When rhombohedral ZnCuHf<sub>2</sub>O<sub>6</sub> (space group R3) is calculated with rMS-RPBEl, the calculated bandgap energy is 0.00 eV.
We ran DFT (PBEsol) on Ti2FeRuCo2Al2 (space group P-4m2) and found that its crystallographic density D<sub>x</sub> is 7.151 g cm⁻³, its mean nearest-neighbour (NN) spacing is 2.509 Å, its unit-cell edge length a is 4.114 Å, its c-axis length is 5.823 Å and its mean Ru-site bond distance (CN = 8) is 2.538 Å.
We ran SevenNet-0 (machine-learned potential) on rhombohedral ZnIn<sub>4</sub>P<sub>4</sub>S (space group R3m) and found that its Voigt–Reuss–Hill shear modulus is 26.56 GPa, its Young's modulus E in the Hill approximation is 68.63 GPa, its elastic tensor component C<sub>11</sub> is 92.28 GPa, its elastic tensor component C<sub>12</sub> is 37.60 GPa, its elastic tensor component C<sub>13</sub> is 33.96 GPa and its elastic tensor component C<sub>33</sub> is 99.11 GPa.
When tetragonal NaAlSe<sub>2</sub> (space group I-42d) ([110] axis strained uniaxially by +1.6%) is calculated with r2SCAN meta-GGA, the atomic volume is 26.1 Å^3/atom. Measurements on unstrained NaAlSe2 (C2/c) find a volume of 24.88 Å³/atom (diffraction).
When MgZn2Cl6 (space group C2/m) (-0.75% biaxial strain in the (001) plane) is calculated with r²SCAN+rVV10, the maximum first-shell bond length around zinc is 2.463 Å and the strain perpendicular to the (001) plane is 0.839 %.
We ran HSE06 hybrid DFT on Ru8Cu (space group I4/mmm) and found that its density of states within about 0.2 eV of the Fermi energy is 0.631 states/eV per atom.
We ran vdW-DF3-opt1 on cubic LiMgPtPb (space group F-43m) and found that its atomic volume is 17.8 Å^3/atom.
We ran PET-MAD-S 1.6 (machine-learned potential) on rhombohedral Zr<sub>2</sub>V<sub>2</sub>C<sub>3</sub>N (space group R-3m) and found that its heat of formation is -1.03 eV atom⁻¹.
We ran r²SCAN+SOC on Ba3Mg3In2Ga (space group P-62m) (+2% biaxial strain in the (11-20) plane) and found that its density of states within about 0.2 eV of the Fermi energy is 0.847 states/eV per atom, its E(ε) − E(0) is 3.419 meV per atom and its average of the two in-plane principal stresses (tension taken as positive) is 0.854 GPa.
When Xe (space group P63/mmc) (at 4 GPa) is calculated with HSE06+D3, the atomic volume is 43.0 Å^3/atom.
When TaNbW2Co8 (space group P3m1) is calculated with r2SCAN meta-GGA, the atomic volume is 12.0 Å^3/atom.
We ran B1WC on monoclinic Ba<sub>3</sub>In<sub>2</sub>P<sub>4</sub> (space group C2/c) and found that its calculated direct gap E<sub>g</sub>,dir is 1.885 eV.
When hexagonal SrLi<sub>6</sub>Zn<sub>4</sub> (space group P-6m2) (using the SrMg<sub>6</sub>Zn<sub>4</sub> cell parameters) is calculated with vdW-DF-C09, the density of states within about 0.4 eV of the Fermi energy is 0.496 states/eV per atom.
When tetragonal IrPtAg<sub>2</sub>Al<sub>4</sub> (space group P4mm) ([100] axis strained uniaxially by +3%) is calculated with r²SCAN+SOC, the atomic volume is 15.2 Å^3/atom.
We ran GW (G0W0@HSE06) on monoclinic Ge<sub>2</sub>Sb<sub>4</sub>SeTe<sub>7</sub> (space group Pm) (+3.38% shear deformation between [010] and [001]) (remark: doubtful) and found that its calculated bandgap energy is 0.46 eV.
When cubic Ba2TiMoO6 (space group Fm-3m) is calculated with DFT (PBEsol), the polycrystalline Poisson's ratio ν (Hill average) is 0.257, the polycrystalline longitudinal sound velocity is 7.008 km/s, the polycrystalline shear wave velocity is 4.009 km/s and the θ<sub>D</sub>^el is 568.0 K.
When BeCu2ZrS4 (space group I-42m) is calculated with SevenNet-0 (machine-learned potential), the B<sub>0</sub> is 80 GPa.
We ran AM05 on tetragonal BaCu<sub>2</sub>O<sub>2</sub> (space group I4<sub>1</sub>/amd) (uniaxially strained by +3% along [001], zero transverse strain) and found that its calculated bandgap energy is 1.59 eV.
When tetragonal ScPd<sub>5</sub>Al<sub>4</sub> (space group P4/mmm) is calculated with DFT-LDA, the calculated bandgap energy is 0.00 eV.
We ran DFT (PBEsol) on orthorhombic YC (space group Cmcm) and found that its heat of formation is -0.08 eV atom⁻¹.
We ran HSE06 hybrid DFT on monoclinic Mg<sub>2</sub>Al<sub>2</sub>MnS<sub>6</sub> (space group C2/m) (remark: doubtful: it includes the strain energy of another functional's geometry) and found that its heat of formation is -1.28 eV atom⁻¹.
We ran BEEF-vdW on cuprite Cu<sub>2</sub>O and found that its atomic volume is 13.8 Å^3/atom. As measured, Cu2O (Pn-3m) has a volume of 12.97 Å³/atom (diffraction).
We ran MACE-MPA-0 (machine-learned potential) on tetragonal BaPbTa<sub>2</sub>Se<sub>6</sub> (space group P4/mmm) and found that its heat of formation is -0.77 eV atom⁻¹.
When GeCN2 (space group P63/mmc) is calculated with DFT (PBEsol), the atomic volume is 13.2 Å^3/atom.
We ran vdW-DF-cx on tetragonal Lu<sub>4</sub>ZrAg<sub>5</sub> (space group P4/mmm) (using the Sc<sub>4</sub>ZrAg<sub>5</sub> cell parameters) and found that its calculated bandgap energy is 0.00 eV.
We ran r2SCAN meta-GGA on orthorhombic SrNiS<sub>2</sub>O (space group Cmcm) and found that its density of states within about 0.2 eV of the Fermi energy is 0.451 states/eV per atom.
We ran AM05 on tetragonal ScPd<sub>6</sub>Bi (space group P4/mmm) and found that its density of states within about 0.2 eV of the Fermi energy is 0.325 states/eV per atom.
When CeIrCoSi2 (space group I-4m2) is calculated with MACE-MPA-0 (machine-learned potential), the elastic tensor component C<sub>44</sub> is 85.19 GPa, the polycrystalline Poisson's ratio ν (Hill average) is 0.275, the polycrystalline longitudinal sound velocity is 5.182 km/s, the polycrystalline shear wave velocity is 2.889 km/s and the θ<sub>D</sub>^el is 377.9 K.
We ran r2SCAN meta-GGA on Ti3Co2Cu (space group P-3m1) and found that its atomic volume is 13.7 Å^3/atom.
When tetragonal Hf<sub>2</sub>ZrSiO<sub>8</sub> (space group P-42m) is calculated with vdW-DF-cx, the calculated direct gap E<sub>g</sub>,dir is 3.869 eV.
We ran vdW-DF2 on triclinic C<sub>6</sub>H<sub>10</sub>INO<sub>2</sub> (space group P-1) (remark: doubtful: it includes the strain energy of another functional's geometry) and found that its heat of formation is -0.35 eV atom⁻¹.
When tetragonal TiRh<sub>4</sub>ZnCdAl (space group P4mm) ([001] axis strained uniaxially by +3%) is calculated with DFT (PBEsol), the calculated bandgap energy is 0.00 eV.